Computed values

Crystal; Symmetry; System; Method; Remark; Result; lab value
Mo3PtSe8; R-3; -; HSE06 hybrid DFT; -; energy of formation -0.32 eV/atom; -
Ta3NbVN5; P3m1, trigonal; -; HSE06 hybrid DFT; -; energy of formation -1.26 eV/atom; -
LiLuRuH6; F-43m, cubic; -; PET-OMAD-S (machine-learned potential); -; "shear modulus (Hill average) 37.74 GPa; Young's modulus (Hill average) 96.45 GPa; elastic constant C11 116.6 GPa; elastic constant C12 50.22 GPa; elastic constant C44 41.13 GPa; Poisson's ratio (Hill average) 0.278"; -
BiSbTe2Cl2; Pm, monoclinic; -; GLLB-SC; -; mean electron mass 0.22 m_e; -
CdSe (cadmium(II) selenide); P3121, trigonal; -; Stillinger-Weber (force field); -; volume 26.7 Å³/atom; CdSe (P63mc): volume 28.05 Å³/atom (diffraction)
BiSbO4 (bismuth antimonate); I41/a, tetragonal; -; vdW-DF2; -; hole mass (harmonic mean over directions) 1.668 m_e; -
SrZn2O3; Immm, orthorhombic; -4.5% isotropic strain within the (001) plane; RS-DDH; -; theoretical band gap 3.23 eV; -
W2MoS5Se; Cm, monoclinic; -; rVV10; without LO-TO splitting; top optical phonon 415 cm-1; -
La3Bi6Sb2As; C2/m, monoclinic; -; HISS; -; volume 29.5 Å³/atom; -
ZrVCu; Imma, orthorhombic; with the lattice vectors of ZrVIr; optB88-vdW; -; net moment 0.15 μB/atom; -
BaMgTl2Cl6; R-3, rhombohedral; -; MACE-MPA-0 (machine-learned potential); -; bulk modulus 19 GPa; -
Ga2PAs; P3m1; +3.38% shear strain between [11-20] and [1-100]; HSE06 hybrid DFT; without LO-TO splitting; top optical phonon 384 cm-1; -